Computed values

Pd3 Si4 Y2 Zn1 (P-4m2, #115), Fe substituting for Pd (Fe_{Pd}) (5-fold site), on 1 of 12 sublattice sites | DFT-r2SCAN | DOS near E_F (about ±0.4 eV) 0.329 states/eV per atom
Mg2La3In (P4/mmm) | HISS | calculated E_gap 0.00 eV
Y2ZrP3 (I4/mmm) | r2SCAN+SOC | calculated E_gap 0.00 eV
H4 Pd1 Rb2 (P4_2/mnm, #136) | r2SCAN+D3(BJ) | volume 20.4 Å^3/atom; vs measured: volume = 20.60 Å³/atom (diffraction)